Calculated properties

Experimentally, unstrained GaSe (P63/mmc) has a volume of 24.24 Å³/atom (diffraction).
Task: estimate the vdW-DF-cx result for γ-GaSe (R3m, #160) (biaxial ε∥ = +3%, (0001) plane).
Answer: V/N 26.1 Å³ per atom

Task: estimate the DFT-PBEsol result for MgCdW2O6 (Pmn21) (-3.6% biaxial strain in the (010) plane) (remark: doubtful).
Answer: E_strain 25.95 meV atom⁻¹